Computed values

Task: estimate the MACE-MPA-0 (machine-learned potential) result for CuMnSeTe in Cm, monoclinic.
Answer: E_f -0.2 eV/atom

Task: estimate the PBE0@PBE result for Ga3Al2P2Sb3 in Cm, monoclinic.
Answer: calculated minimum direct band gap 1.670 eV

Task: estimate the PET-MAD-S 1.6 (machine-learned potential) result for HfAgGe in I4/mmm.
Answer: softest optical mode frequency at q = 0 (negative if unstable) 67.29 cm^-1

Task: estimate the PET-OMat-S (machine-learned potential) result for Co2NiSi6 in P-3m1, trigonal.
Answer: atomic volume 13 Å³ per atom

Q: What does PET-OMat-S (machine-learned potential) give for Cd2ZnTe3 in I-4m2, tetragonal?
A: The isotropic shear modulus μ (Hill approximation) is 15.45 GPa, the Young's modulus (Voigt–Reuss–Hill average) is 40.64 GPa, the elastic stiffness c11 is 60.73 GPa, the elastic stiffness c12 is 18.20 GPa, the elastic stiffness c13 is 30.61 GPa and the elastic stiffness c33 is 49.88 GPa.

Task: estimate the PBE result for Pt4GeSi3 in Pmc21, orthorhombic.
Answer: E_f -0.6 eV/atom

Task: estimate the PET-OMat-S (machine-learned potential) result for WMoC2 in Pmm2.
Answer: atomic volume 10 Å³ per atom

Task: estimate the rVV10 result for AsO2 in P42/mnm, tetragonal.
Answer: DOS within ~0.2 eV of EF 0.323 states/eV per atom

Task: estimate the PBEsol result for FeCo4 in I4/mmm, tetragonal (+2% uniaxial deformation along [100], cell otherwise fixed).
Answer: DOS within ~0.2 eV of EF 0.976 states/eV per atom, near-EF spin polarization -62.30 %, maximum local spin moment 2.483 Bohr magnetons, elastic strain energy 5.037 meV/atom and uniaxial stress σ (positive in tension) 7.598 GPa

Q: What does LAK give for RuNiCu2 in P4/mmm, tetragonal (remark: doubtful)?
A: The E_f is 0.2 eV/atom.

Task: estimate the vdW-DF-cx result for Sn3SiO8 in R-3, rhombohedral.
Answer: calculated minimum direct band gap 0.822 eV

Q: What does PBE give for AuSbAsCl in R3m?
A: The DOS within ~0.2 eV of EF is 0.713 states/eV per atom and the average Fermi velocity is 4.478 10⁵ m/s.

Q: What does MACE-MPA-0 (machine-learned potential) give for GeSi2N4 in Pm, monoclinic (sheared by +3% between the [010] and [100] axes)?
A: The elastic strain energy is 2.754 meV/atom and the tangential stress is 2.613 GPa.

Task: estimate the PBEsol result for Ti4C3N in Pm-3m, cubic ((001)-plane biaxial strain: -1.6%).
Answer: atomic volume 9 Å³ per atom

Q: What does PBE0@PBE give for Zr2Br5Cl3 in P1, triclinic ((010)-plane biaxial strain: -2.4%)?
A: The calculated minimum direct band gap is 4.912 eV.

Task: estimate the PBE result for AlRu in R-3m, rhombohedral.
Answer: atomic volume 14 Å³ per atom
In experiments on AlRu (Pm-3m), the volume is 13.39 Å³/atom (diffraction).

Task: estimate the MACE-MPA-0+D3(BJ) (machine-learned potential) result for W2SSe3 in Pmn21, orthorhombic ((001)-plane biaxial strain: -0.75%).
Answer: atomic volume 20 Å³ per atom

Q: What does PBE+D3(BJ) give for WMoSeTe3 in Pm, monoclinic ((001)-plane biaxial strain: -1%)?
A: The lattice parameter a is 6.093 Å, the lattice constant b is 3.396 Å, the c-axis lattice parameter is 13.50 Å, the density is 8.815 g/cm3, the average nearest-neighbor distance is 2.684 Å and the minimum first-shell distance around Mo is 2.613 Å.

Task: estimate the PET-OMAD-S (machine-learned potential) result for L12 Ag3Au in Pm-3m (on the lattice of Ag3In).
Answer: aggregate compressional wave velocity VP 3.266 km/s, vt (polycrystal) 1.606 km/s and Debye temperature from elastic wave velocities 205.8 K

Task: estimate the HSE06 result for K2TiMoO6 in Amm2, orthorhombic.
Answer: calculated energy band gap 1.7 eV

Q: What does PBEsol give for Li3FeN2 in Ibam, orthorhombic (under uniaxial strain of +2.4% in the [010] direction)?
A: The longest N–X distance (X = first-shell neighbor) is 2.165 Å and the average transverse strain is -0.161 %.

Task: estimate the r2SCAN result for ScGaO3 in R32, rhombohedral (R32 site ordering, fraction of unlike pairs = 12%) (remark: doubtful: it includes the strain energy of another functional's geometry).
Answer: E_f -2.9 eV/atom

Q: What does PET-MAD-S 1.6 (machine-learned potential) give for Li4Au3Cu3Ge2 in Cm, monoclinic ((010)-plane biaxial strain: +1.2%)?
A: The elastic strain energy is 1.932 meV/atom and the mean in-plane stress σ∥ (positive = tensile) is 1.574 GPa.

Q: What does r²SCAN+D3(BJ)-ATM give for NbWS4 in P-6m2, hexagonal ((0001)-plane biaxial strain: +4.5%)?
A: The atomic volume is 20 Å³ per atom.

Task: estimate the rev-vdW-DF2 result for CuBiH4 in Cmmm, orthorhombic (pressurized to 4 GPa).
Answer: lattice parameter a 6.137 Å, lattice constant b 6.794 Å, c-axis lattice parameter 3.038 Å, density 7.251 g/cm3, average nearest-neighbor distance 1.748 Å and minimum first-shell distance around Cu 1.595 Å

Task: estimate the PBEsol result for TaNb3AsP3 in Cm, monoclinic ((001)-plane biaxial strain: +3%).
Answer: longest Ta–X distance (X = first-shell neighbor) 2.623 Å and out-of-plane strain ε⊥ for the (001) orientation -2.328 %

Task: estimate the r²SCAN+rVV10 result for Hf3TiAl2C2 in P3m1, trigonal.
Answer: DOS within ~0.4 eV of EF 0.309 states/eV per atom

Task: estimate the vdW-DF-cx result for B20 CoSi.
Answer: atomic volume 11 Å³ per atom

Q: What does r2SCAN give for YNi2B2C in I4/mmm, tetragonal (pressurized to 9 GPa)?
A: The calculated energy band gap is 0.0 eV.
In the lab, YNi2B2C (I4/mmm) at ambient pressure shows a band gap of 0 eV (a metal, no gap).

Task: estimate the PBEsol result for NiFe in R-3m, rhombohedral.
Answer: DOS within ~0.4 eV of EF 1.394 states/eV per atom and maximum local spin moment 1.520 Bohr magnetons
Experimentally, NiFe (alloy, Fm-3m) has an ordered moment of 2.6 μB (for Fe, neutron diffuse scattering).

Q: What does HSE06@PBE give for MgCd2S3 in P63mc (+2% biaxial strain in the (10-10) plane)?
A: The calculated minimum direct band gap is 2.324 eV.

Q: What does r2SCAN give for an atomically thin sheet of SnBi2Te4?
A: The VBM depth below vacuum is 5.3 eV.